{"formula": "NaCl-type GaN", "xc": "PBE+D3", "shear modulus (VRH average) [GPa]": 149.9, "Young's modulus E in the Hill approximation [GPa]": 365.6, "energy difference ΔE with respect to the wurtzite phase [meV per atom]": 449.9, "isotropic Poisson ratio (VRH)": 0.219, "v_L (polycrystal) [km/s]": 7.612, "experiment": "GaN (P63mc): shear modulus = 120 GPa (isotropic average), Young's modulus = 308 GPa (single crystal), Poisson's ratio = 0.255 (isotropic average of measured elastic constants); GaN (wurtzite, P63mc): longitudinal speed of sound = 8 km/s"}
{"formula": "Cd5HgS3Se3", "sg": "P3m1, trigonal", "xc": "Stillinger-Weber (force field)", "shear modulus (VRH average) [GPa]": 33.10, "Young's modulus E in the Hill approximation [GPa]": 83.26, "elastic stiffness coefficient c11 [GPa]": 104.2, "elastic stiffness coefficient c12 [GPa]": 34.88, "elastic stiffness coefficient c13 [GPa]": 32.16, "elastic stiffness coefficient c33 [GPa]": 108.7}
{"formula": "In2GaSb3", "sg": "I-4m2, tetragonal", "xc": "PBEsol+D3", "remark": "doubtful", "shear modulus (VRH average) [GPa]": 21.38, "Young's modulus E in the Hill approximation [GPa]": 55.88, "elastic stiffness coefficient c11 [GPa]": 78.75, "elastic stiffness coefficient c12 [GPa]": 28.21, "elastic stiffness coefficient c13 [GPa]": 37.69, "elastic stiffness coefficient c33 [GPa]": 69.70}
{"formula": "Sr2PH", "sg": "P3m1, trigonal", "xc": "PET-OMat-S (machine-learned potential)", "shear modulus (VRH average) [GPa]": 11.26, "Young's modulus E in the Hill approximation [GPa]": 29.36, "elastic stiffness coefficient c11 [GPa]": 51.38, "elastic stiffness coefficient c12 [GPa]": 15.77, "elastic stiffness coefficient c13 [GPa]": 14.12, "elastic stiffness coefficient c33 [GPa]": 36.30}
{"formula": "Hf2Zr3MoN6", "sg": "Cm, monoclinic", "xc": "PET-OMat-S (machine-learned potential)", "shear modulus (VRH average) [GPa]": 138.3, "Young's modulus E in the Hill approximation [GPa]": 350.4, "isotropic Poisson ratio (VRH)": 0.266, "v_L (polycrystal) [km/s]": 6.698, "transverse sound velocity v_t of the polycrystalline aggregate [km/s]": 3.780, "θ_D from elastic constants [K]": 553.2}
{"formula": "Ga2AlSb3", "sg": "P3m1, trigonal", "xc": "DFT (PBEsol)", "shear modulus (VRH average) [GPa]": 30.37, "Young's modulus E in the Hill approximation [GPa]": 76.39, "elastic stiffness coefficient c11 [GPa]": 98.39, "elastic stiffness coefficient c12 [GPa]": 32.80, "elastic stiffness coefficient c13 [GPa]": 26.60}
{"formula": "ordered Mg0.5Cd0.5Se", "sg": "I-42d, tetragonal", "xc": "MACE-MPA-0 (machine-learned potential)", "shear modulus (VRH average) [GPa]": 15.34, "Young's modulus E in the Hill approximation [GPa]": 41.03, "elastic stiffness coefficient c11 [GPa]": 53.57, "elastic stiffness coefficient c12 [GPa]": 36.00, "elastic stiffness coefficient c13 [GPa]": 36.49, "elastic stiffness coefficient c33 [GPa]": 54.11}
{"formula": "In4Te2SeS", "sg": "P3m1", "xc": "SevenNet-l3i5+D3(BJ) (machine-learned potential)", "shear modulus (VRH average) [GPa]": 9.61, "Young's modulus E in the Hill approximation [GPa]": 25.57, "elastic stiffness coefficient c11 [GPa]": 48.04, "elastic stiffness coefficient c12 [GPa]": 23.42, "elastic stiffness coefficient c13 [GPa]": 14.76, "elastic stiffness coefficient c33 [GPa]": 31.98}
{"formula": "wurtzite AlP", "xc": "DFT (PBEsol)", "shear modulus (VRH average) [GPa]": 44.32, "Young's modulus E in the Hill approximation [GPa]": 113.6, "elastic stiffness coefficient c11 [GPa]": 152.3, "elastic stiffness coefficient c12 [GPa]": 61.01, "elastic stiffness coefficient c13 [GPa]": 45.72}
{"formula": "half-Heusler ScAuSn", "sg": "F-43m, cubic", "xc": "rev-vdW-DF2", "shear modulus (VRH average) [GPa]": 45.71, "Young's modulus E in the Hill approximation [GPa]": 117.7, "elastic stiffness coefficient c11 [GPa]": 137.8, "elastic stiffness coefficient c12 [GPa]": 69.46, "elastic stiffness coefficient c44 [GPa]": 55.55}
{"formula": "Hg2Mg3S2Se3", "sg": "R3m", "xc": "PET-OMat-S (machine-learned potential)", "shear modulus (VRH average) [GPa]": 15.96, "Young's modulus E in the Hill approximation [GPa]": 42.95, "isotropic Poisson ratio (VRH)": 0.346, "v_L (polycrystal) [km/s]": 3.761, "transverse sound velocity v_t of the polycrystalline aggregate [km/s]": 1.827, "θ_D from elastic constants [K]": 203.9}
{"formula": "2H-Ge", "xc": "DFT-LDA", "shear modulus (VRH average) [GPa]": 53.85, "Young's modulus E in the Hill approximation [GPa]": 129.7, "elastic stiffness coefficient c11 [GPa]": 151.8, "elastic stiffness coefficient c12 [GPa]": 38.15, "elastic stiffness coefficient c13 [GPa]": 25.32, "elastic stiffness coefficient c33 [GPa]": 175.8, "experiment": "Ge (Fd-3m): shear modulus = 54.8 GPa; Ge (diamond, Fd-3m): Young's modulus = 137.1 GPa (single crystal, in the (111) plane)"}